Computed values

[r2SCAN+rVV10] Ge2Te3 in C2/c: volume = 33.0 Å³ per atom
[r2SCAN+rVV10] As₄Se₈Si in P4̄: volume = 27.6 Å³ per atom
[r2SCAN+U] Ca₃MnNi₄O₃₂S₈ in C2/m: volume = 11.9 Å³ per atom
[DFT (PBEsol)] AlCoV in Cmcm: volume = 11.9 Å³ per atom
[r2SCAN+rVV10] BaEuN₂ in C2/m: volume = 21.4 Å³ per atom
[DFT (r2SCAN)] CuAl3P2Se2 in P-4m2: volume = 21.0 Å³ per atom
[r2SCAN+rVV10] C₃HgKN₃O₃ in Pnma: volume = 15.6 Å³ per atom; vs measured: volume 16.33 Å³/atom (diffraction)
[hybrid DFT (HSE06)] MgFe2O4 in Fd-3m: volume = 10.8 Å³ per atom; vs measured: volume 10.43 Å³/atom (diffraction)
[DFT (r2SCAN)] Au₂Ga₂Zn in P3̄m1: volume = 17.8 Å³ per atom
[DFT (r2SCAN)] Bi₂ClErO₄ in P4/mmm: volume = 16.5 Å³ per atom; vs measured: volume 16.37 Å³/atom (diffraction)
[r2SCAN+rVV10] AsGe₂La₆Te₃ in C2/m: volume = 32.2 Å³ per atom
[DFT (r2SCAN)] AlC₂HfTa₂ in P6₃/mmc: volume = 13.7 Å³ per atom